Computed values

Calculations on a (1 0 0)-oriented tetragonal Bi1 In1 surface (space group P4/nmm, No. 129) (9.8 Å thick layer) with DFT (PBEsol) yield a surface energy of 0.49 J/m2.
With DFT (r2SCAN), we obtain for As substituting for Ge (next to 3 Ge, 5 Mo and 2 Si) in Mo3Ge4Si2 (space group C2/m) (1 in 12) a density of states within about 0.4 eV of the Fermi level of 0.186 states/eV per atom.
Calculations on a film, in (010) orientation, of O4 Ta1 Ti1 (approximately 11 Å thick, indexed in the unit cell of the ordered structure) with hybrid DFT (HSE06) yield a largest spin moment on one atom of 0.721 μB.
With PET-OMat-S (machine-learned potential), we obtain for the neutral point defect W_S (site 1 of 5) in trigonal Mo2 S5 Te1 W1 (space group P3m1, No. 156) (63-atom simulation cell, with respect to the elemental phases) (remark: doubtful: it includes the strain energy of another functional's geometry) a formation energy of 5.56 eV.
Calculations on a (0 1 0)-oriented orthorhombic Cr1 O4 W1 surface (space group Cmmm, No. 65) (6.7 Å thick layer) with PBEsol+DMFT (remark: not the ground state) yield a largest lasting moment of a d shell in the paramagnet of 3.736 μB and a largest instantaneous moment of a d shell of 3.827 μB.
With hybrid DFT (HSE06), we obtain for a (10-10) film of CaSn2 (about 12 Å thick) a theoretical band gap of 0.00 eV.
With r2SCAN+D4, we obtain for the (010) surface of Sr5AgO6 (space group C2/m) (10.5 Å film) a surface energy of 1.31 J/m2.
Calculations on rhombohedral Ba2 Ni2 Rh1 (space group R-3m, No. 166) with DFT (PBEsol) yield a density of states within about 0.2 eV of the Fermi level of 0.807 states/eV per atom.
Calculations on the point defect Zr_Sc (site 2 of 2) in orthorhombic In3 Mg1 Sc4 (space group Pmma, No. 51) (site fraction 1/16) with WC yield a density of states within about 0.4 eV of the Fermi level of 0.849 states/eV per atom.
Calculations on the (100) surface of D022 MoNi3 (space group I4/mmm) (5.3 Å film) with DFT (r2SCAN) yield a surface energy of 2.85 J/m2.
Calculations on the (110) surface of ScPdCuSn (space group F-43m) (9.1 Å film) with HSEsol yield a density of states within about 0.2 eV of the Fermi level of 0.269 states/eV per atom.
Calculations on the point defect Mn_W in cubic Nb6 Rh1 W1 (space group Pm-3, No. 200) (site fraction 1/4) with DFT (r2SCAN) yield a substitution energy of 0.24 eV.
Calculations on Rh substituting for Pt in Pt2Sn3 (space group P63/mmc) (8.33% Rh) with DFT (r2SCAN) (remark: doubtful) yield a density of states within about 0.4 eV of the Fermi level of 0.279 states/eV per atom.
With DFT (LDA), we obtain for the point defect Sb_Sn in trigonal S6 Sn2 Ti1 (space group P-31m, No. 162) (with 16.7% antimony) a density of states within about 0.4 eV of the Fermi level of 0.268 states/eV per atom.
With r2SCAN+rVV10, we obtain for a (1 0 0)-oriented orthorhombic Ca1 O3 Sn1 surface (space group Pnma, No. 62) (11.4 Å thick layer) a surface energy of 1.70 J/m2.
With DFT (PBEsol), we obtain for a (1 1 0)-oriented tetragonal Ag1 Au1 Sc1 surface (space group I4mm, No. 107) (7.4 Å thick layer) a surface energy of 1.28 J/m2.
With r2SCAN+rVV10+SOC, we obtain for hexagonal Ga1 La1 Pd1 (space group P-62m, No. 189) a density of states within about 0.2 eV of the Fermi level of 0.631 states/eV per atom.
With r2SCAN+SOC, we obtain for orthorhombic Hf3 La1 Y3 (space group Amm2, No. 38) a theoretical band gap of 0.00 eV.
With r2SCAN+SOC, we obtain for the point defect Sb_Pb (site 4 of 4) in monoclinic Mg1 Pb4 S2 Se3 (space group Cm, No. 8) (site fraction 1/12) (remark: doubtful: it includes the strain energy of another functional's geometry) a substitution energy of 1.27 eV.
Calculations on monoclinic Ga2 Te5 (space group C2/m, No. 12) with HSE06+D3(BJ) yield a theoretical band gap of 0.81 eV. Experiment gives Ga2 Te5 (I4/m) a smallest direct gap of 1.36 eV (film, optical absorption corrected for scattering).
Calculations on the point defect Na_Zn in ZnGa2O4 spinel (site fraction 1/8) with BEEF-vdW yield a substitution energy of 1.88 eV.
Calculations on vanadium incorporated on the cadmium sublattice in tetragonal Cd1 Hg2 Se1 Te2 (space group I-4m2, No. 119) (site fraction 1/5) with r2SCAN+D3(BJ)-ATM (remark: doubtful: the moment doesn't fit the electron count, so bands are partly filled on this k-mesh) yield a net spin moment of the cell of 2.75 μB and a largest spin moment on one atom of 2.458 μB.
Calculations on the point defect B_Ge (site 4 of 5) in monoclinic ordered Sn0.1Ge0.9 (space group Cm, No. 8) (site fraction 1/27) with DFT (PBEsol) yield a substitution energy of 0.89 eV.
With r2SCAN+rVV10, we obtain for the point defect S_Br (site 1 of 2) in rhombohedral Br6 Mn1 Na2 Pb1 (space group R3, No. 146) (site fraction 1/18) a net spin moment of the cell of 14 μB and a largest spin moment on one atom of 4.595 μB.